crystal  symmetry  theory  remark  result  experimental value
Sr₃Br₅Cl  P2/m  r2SCAN+rVV10 shifted to the HSE06 gap  -  optical absorption edge at 1 μm⁻¹ (direct transitions only) 5.96 eV; calculated optical absorption onset relative to E_g 0.32 eV; optical absorption edge at 10 μm⁻¹ (direct transitions only) 6.71 eV; α_direct at λ = 589 nm 0.00 per μm; photovoltaic efficiency limit of a 0.5 μm film from direct optical transitions 0.0 %  -
AgPS₂  C2/c  r2SCAN  -  electron effective mass 1.10 m0  -
C₁₂H₈MnN₄S₂  C2/c  r2SCAN+rVV10  -  elastic stiffness C44 8.2 GPa; elastic stiffness C55 6.2 GPa; elastic stiffness C66 11.2 GPa; elastic stiffness C15 -4.6 GPa; elastic stiffness C25 -4.1 GPa; elastic stiffness C35 0.4 GPa  -
AlGaZn₂Ba  I4̄m2  r2SCAN  -  Ba 5d PDOS at E_F (states/eV/Ba atom) 0.62; Zn 3d PDOS at E_F (states/eV/Zn atom) 0.012; Ga 4s PDOS at E_F (states/eV/Ga atom) 0.051; Ga 4p PDOS at E_F (states/eV/Ga atom) 0.43; Al 3p PDOS at E_F (states/eV/Al atom) 0.44  -
Ba₈Te₄Se₃S  R3̄m  r2SCAN+rVV10  -  Ba 5p electron count per atom (filled states) 6.0; centre of gravity of the occupied Ba 5p states with respect to the top of the valence band -12.39 eV; Te 5s electron count per atom (filled states) 1.8; centre of gravity of the occupied Te 5s states with respect to the top of the valence band -9.16 eV; Te 5p electron count per atom (filled states) 5.4; centre of gravity of the occupied Te 5p states with respect to the top of the valence band -0.84 eV  -
BaMn3Ti18O38  P-1  HSE06  -  maximum magnitude of the atomic-sphere moment μ(Mn) 4.31 μB; maximum magnitude of the atomic-sphere moment μ(Ti) 0.63 μB  -
Al₂Ir₂Fe₂MnTi  C2  r2SCAN  -  DOS at the Fermi level (SOC included) 0.44 per eV per atom; cohesive energy per atom with spin-orbit coupling (SOC) 5.22 eV/atom  -
Al₂Ag₂GeS₆  C2/m  r2SCAN  -  mean Bader atomic volume of silver 24.6 Å^3; mean Bader atomic volume of aluminum 4.6 Å^3; mean Bader atomic volume of germanium 10.4 Å^3; mean Bader atomic volume of sulfur 25.7 Å^3  -
magnesium telluride  P6₃/mmc  r2SCAN+rVV10 shifted to the HSE06 gap  -  refractive index in the long-wavelength limit 2.80; ε_∞ 7.84; RI at 589 nm 3.08; Δn(λ → ∞) 0.029; birefringence Δn at 589 nm 0.059; optical absorption edge at 1 μm⁻¹ (direct transitions only) 2.84 eV  -
CaSr₂Cl₆  P4₂/mnm  r2SCAN+rVV10  -  electron effective mass 0.49 m0  -
Al₇Au₄Y₃  C2/m  r2SCAN  -  elastic stiffness C44 74.1 GPa; elastic stiffness C55 52.2 GPa; elastic stiffness C66 59.1 GPa; elastic stiffness C15 0.0 GPa; elastic stiffness C25 -7.2 GPa; elastic stiffness C35 1.6 GPa  -
InCa₂NaCl₈  P2/m  r2SCAN+rVV10  -  In 5s electron count per atom (filled states) 0.8; centre of gravity of the occupied In 5s states with respect to the top of the valence band -6.11 eV; In 5p electron count per atom (filled states) 1.4; Cl 3p electron count per atom (filled states) 5.6; centre of gravity of the occupied Cl 3p states with respect to the top of the valence band -1.18 eV  -
Sn₂Ni₂Nd  P4/nmm  r2SCAN  -  d_NN(Ni–Sn) 2.51 Å; d_NN(Nd–Ni) 3.27 Å  -
Sn₂SrBa₂As₄  C2/m  r2SCAN+rVV10  -  Ba 5p electron count per atom (filled states) 6.0; occupied Ba 5p band center relative to the Fermi level -14.48 eV; Sn 5s electron count per atom (filled states) 1.5; occupied Sn 5s band center relative to the Fermi level -7.62 eV; Sn 5p electron count per atom (filled states) 2.4; As 4s electron count per atom (filled states) 1.8  -
RuNi₈Se₈  Fm3̄m  r2SCAN  -  modulus of rigidity 51.5 GPa; elastic modulus 135 GPa; lateral contraction ratio ν 0.31; crystallographic density D_x 7.01 g/cm^3; B 115 GPa; A_U 0.14  -
CuSc6Se3S2  C2/m  r2SCAN  -  Cu 3d electron count per atom (filled states) 9.6; occupied Cu 3d band center relative to the Fermi level -3.67 eV; Sc 3d electron count per atom (filled states) 2.0; occupied Sc 3d band center relative to the Fermi level -2.83 eV; Se 4p electron count per atom (filled states) 4.8; occupied Se 4p band center relative to the Fermi level -4.81 eV  -
Zn₄IrMn  Cmcm  r2SCAN  -  plasma energy 3.21 eV; square root of the mean-square Fermi velocity 4.77 ×10⁵ m/s; ρ_0λ product 24.6 ×10⁻¹⁶ Ω m²; plasma frequency along the direction where it is lowest 1.92 eV; highest plasma frequency ω_p in any direction 4.46 eV; ρλ product along the best axis 13.1 ×10⁻¹⁶ Ω m²  -
Ga₂HgSe₂S₂  C2  r2SCAN + SOC  -  valence-band split-off energy 0.24 eV; valence-band spin splitting 0.00 meV; spin-splitting parameter α of the valence band 0.23 eV Å; conduction-electron spin splitting 0.00 meV; spin-splitting parameter α of the conduction band 0.23 eV Å  -
UPm₂Sr₃P₆  C2/m  HSE06  4f levels left out  calculated energy band gap 1.24 eV  -
V2O5  C2/m  HSE06  -  calculated energy band gap 3.14 eV  V2O5 (Pmmn): optical gap = 2.31 eV (powder, diffuse reflectance)
Sn₃CuNb₅  P6₃/mcm  r2SCAN  -  average Bader charge of Nb 0.74 e; average Bader charge of Cu -0.85 e; average Bader charge of Sn -0.95 e  -
spinel nickel germanate  -  r2SCAN+U  -  O 2p electron count per atom (filled states) 5.1; centre of gravity of the occupied O 2p states with respect to the top of the valence band -3.45 eV  -
BaCoWO6  C2  r2SCAN+U  -  abs(C_Q) for Co 129 MHz; highest-frequency Co NQR line 26.7 MHz; EFG V_zz (W) 9.38 ×10²¹ V/m²; W quadrupolar asymmetry parameter η_Q 0.09  -
K₂Zn₃Se₄O₁₂  C2/c  r2SCAN  -  electron effective mass 6.60 m0  -
Fe₂CoKBr₈  P1  r2SCAN+U+rVV10  -  d_NN(Fe–Br) 2.32 Å; d_NN(Co–Br) 2.50 Å; d_NN(K–Br) 3.21 Å  -
Sn₃GaPd₄Ca₂  P4̄m2  r2SCAN  -  elastic stiffness C11 104 GPa; elastic stiffness C12 59.4 GPa; elastic stiffness C13 90.0 GPa; elastic stiffness C33 116 GPa; elastic stiffness C44 19.7 GPa; elastic stiffness C66 17.9 GPa  -
GaVPt₂  P4/mmm  r2SCAN  -  plasma energy 3.18 eV; square root of the mean-square Fermi velocity 3.99 ×10⁵ m/s; ρ_0λ product 22.4 ×10⁻¹⁶ Ω m²; plasma frequency along the direction where it is lowest 2.39 eV; highest plasma frequency ω_p in any direction 4.34 eV; ρλ product along the best axis 14.0 ×10⁻¹⁶ Ω m²  -
In₆Rh₄La  I4̄2m  r2SCAN  -  average Bader charge of La 1.48 e; average Bader charge of Rh -0.91 e; average Bader charge of In 0.36 e  -
C15H8O4  P-1  r2SCAN+rVV10 shifted to the HSE06 gap  -  refractive index (589 nm, nearly ⊥ bc plane) 1.55; RI at 589 nm (vibration direction 12° from b) 2.29; refractive index (589 nm, 15° from c) 2.46  -
PdAu3  I4/mmm  r2SCAN  -  ε_1 at 633 nm -6.0; imaginary part of the dielectric function at 633 nm 14  -
PuCuRbTe₃  Cmcm  r2SCAN+rVV10  -  magnitude of the spin contribution to the plutonium magnetic moment in the presence of SOC 4.34 μB  -
AlTiSc₂C  P4/mmm  r2SCAN  -  modulus of rigidity 100 GPa; elastic modulus 236 GPa; lateral contraction ratio ν 0.18; crystallographic density D_x 3.48 g/cm^3; B 121 GPa; A_U 0.10  -